Formation energy: calculated and measured

RbICl2 (Pnma). Calculations give -1.333 eV/atom with r2SCAN+rVV10. In the lab it is -491.3 kJ/mol, or -1.273 eV/atom (formation enthalpy, powder, reaction calorimetry with aqueous silver nitrate).